Simulation summary

Within BEEF-vdW, Cu2La2OZr2 (No. 139) is found to have a cell volume per atom of 21 Å³/atom.

Within DFT-r2SCAN, BOSc2 (No. 164) is found to have a cell volume per atom of 12 Å³/atom.

Cd2In3Sn3O12 (R3) was studied in DFT-PBEsol, where its cell volume per atom equals 13 Å³/atom.

Within DFT-r2SCAN, chrysoberyl (beryllium aluminium oxide) is found to have a cell volume per atom of 8 Å³/atom. Experiment gives it a volume of 8.14 Å³/atom (diffraction).

Al3Ho2Pt (No. 166) was studied in DFT-r2SCAN, where its cell volume per atom equals 19 Å³/atom.

Within DFT-r2SCAN, C7RuW6 (No. 160) is found to have a cell volume per atom of 11 Å³/atom.

Within r²SCAN+rVV10, Ba4BrN2Pd (No. 166) is found to have a cell volume per atom of 27 Å³/atom.

Within DFT-r2SCAN, In2Zr (No. 141) is found to have a cell volume per atom of 22 Å³/atom.

dibarium titanate (Ba2TiO4) (No. 139) was studied in DFT-r2SCAN, where its cell volume per atom equals 15 Å³/atom. Experiment gives Ba2TiO4 (P21/c) a volume of 17.65 Å³/atom (diffraction).

Within DFT-r2SCAN, Na2SrLa2ZrTi2O11 (P4bm) is found to have a cell volume per atom of 13 Å³/atom.

Within DFT-PBEsol, BeGaIr4Zn2 (No. 123) is found to have a cell volume per atom of 13 Å³/atom.

A15 trichromium silicide was studied in DFT-r2SCAN, where its cell volume per atom equals 11 Å³/atom. When Cr3Si (Pm-3n) is measured, the volume is 11.81 Å³/atom (diffraction).